With r2SCANh, we obtain for monoclinic Cu2S3Sn (under biaxial strain of -2% in the (001) plane) a calculated VBM–CBM gap of 0.49 eV.
Calculations on monoclinic Ga3InO6 [Cm] with HSE06@PBE yield a calculated VBM–CBM gap of 3.33 eV. When In0.5Ga1.5O3 (alloy, monoclinic beta-Ga2O3 type (dominant), C2/m) is measured, the band gap is 4.55 eV (film).
With HSE06, we obtain for hexagonal AlGaO6Sc2 [P-6m2] (under biaxial strain of -2.4% in the (0001) plane) a calculated VBM–CBM gap of 5.14 eV.
With HSEsol, we obtain for CdZnO2 [P3m1] a calculated VBM–CBM gap of 1.33 eV.
Calculations on tetragonal O6Sr2TiZr [P4/mbm] with HSE03 yield a calculated VBM–CBM gap of 3.17 eV.
Calculations on monoclinic HfS4Sn [P2/m] (+3% biaxial (100) strain at constant perpendicular cell length) with HSE06 yield a calculated VBM–CBM gap of 0.34 eV.
With WC, we obtain for triclinic AsO8SbTa2 [P1] a calculated VBM–CBM gap of 2.47 eV.
Calculations on Au3Cu5Sn8 [Pm] (+2% uniaxial strain along [001]) with PBEsol yield a calculated VBM–CBM gap of 0.00 eV.
Calculations on orthorhombic AlBN2 [Amm2] with HSE06 yield a calculated VBM–CBM gap of 3.62 eV.
Calculations on tetragonal CoGa3 [P4_2/mnm] (+2% [100] uniaxial strain, lateral dimensions fixed) with PBE yield a calculated VBM–CBM gap of 0.00 eV. Experiment gives unstrained CoGa3 (tetragonal, P42/mnm) a band gap of 0 eV (a metal, no gap).
Calculations on rhombohedral CdO3P [R3] (+2.4% [0001] uniaxial strain, lateral dimensions fixed) with PBE0@PBE yield a calculated VBM–CBM gap of 3.01 eV.
With HSE06@PBE, we obtain for Ca6HfO8 [Fm-3m] a calculated VBM–CBM gap of 6.13 eV.
Calculations on CsKCl2 [R-3m] with GW (G₀W₀@PBE) yield a calculated VBM–CBM gap of 7.67 eV.
With HSE06, we obtain for rhombohedral AlInO3 [R3c] a calculated VBM–CBM gap of 3.88 eV.
With HSEsol, we obtain for Bi2InN3 [P-3m1] a calculated VBM–CBM gap of 0.00 eV.
Calculations on orthorhombic B3InN3P [Pmm2] with HSE06@PBE yield a calculated VBM–CBM gap of 1.49 eV.
Calculations on Na2MgCd [P63/mmc] (+3% uniaxial strain along [1-100]) with PBE yield a calculated VBM–CBM gap of 0.00 eV.
Calculations on trigonal BIn5N6 [P3m1] with r²SCAN (remark: doubtful: the gap is so narrow that the bands may be crossed or inverted) yield a calculated VBM–CBM gap of 0.10 eV.
With GW (G₀W₀@PBEsol), we obtain for InAlPSb [P-4m2] a calculated VBM–CBM gap of 0.59 eV.
With PBEsol, we obtain for LaYLu2O6 [R32] a calculated VBM–CBM gap of 3.33 eV.
Calculations on MoSiC2 [P3m1] (-1.5% biaxial strain in the (0001) plane) with r²SCAN yield a calculated VBM–CBM gap of 0.00 eV.
With SCAN, we obtain for cubic LaPd3 [Pm-3m] (with the lattice vectors of ScPd3) a calculated VBM–CBM gap of 0.00 eV. Experiment gives unstrained LaPd3 (Pm-3m) a band gap of 0 eV (a metal, no gap).
With PBE, we obtain for LiAuTe [Fddd] (+3% uniaxial strain along [010]) a calculated VBM–CBM gap of 1.11 eV.
With HSEsol, we obtain for trigonal O5Sb2Sn2 [P-3m1] a calculated VBM–CBM gap of 0.00 eV.
Calculations on rhombohedral ClLi4P [R-3m] (-4.5% biaxial (0001) strain at constant perpendicular cell length) with GLLB-SC yield a calculated VBM–CBM gap of 2.22 eV.
With HSE06, we obtain for HfF2Br2 [Cmmm] a calculated VBM–CBM gap of 3.73 eV.
With GW (G₀W₀@PBE), we obtain for orthorhombic IIn [Cmcm] a calculated VBM–CBM gap of 1.85 eV.
With r2SCAN+rVV10, we obtain for rhombohedral P2PbSi [R3m] (with the lattice vectors of PbSiAs2) a calculated VBM–CBM gap of 0.87 eV.
With optB88-vdW, we obtain for cubic AgCdGaPt [F-43m] a calculated VBM–CBM gap of 0.00 eV.
Calculations on orthorhombic HfO6Pb2Zr [Pmm2] with HSE06 yield a calculated VBM–CBM gap of 3.20 eV.
With HSE06, we obtain for CuTaS3 [Pnma] (+1.5% biaxial strain in the (001) plane, other dimensions held) a calculated VBM–CBM gap of 1.14 eV. When CuTaS3 (Pnma) is measured, the optical gap is 1.0 eV (roughly, at an unstated temperature, by diffuse reflectance, on a powder).
With PBE, we obtain for hexagonal Al2GaInO6 [P-6m2] a calculated VBM–CBM gap of 1.93 eV.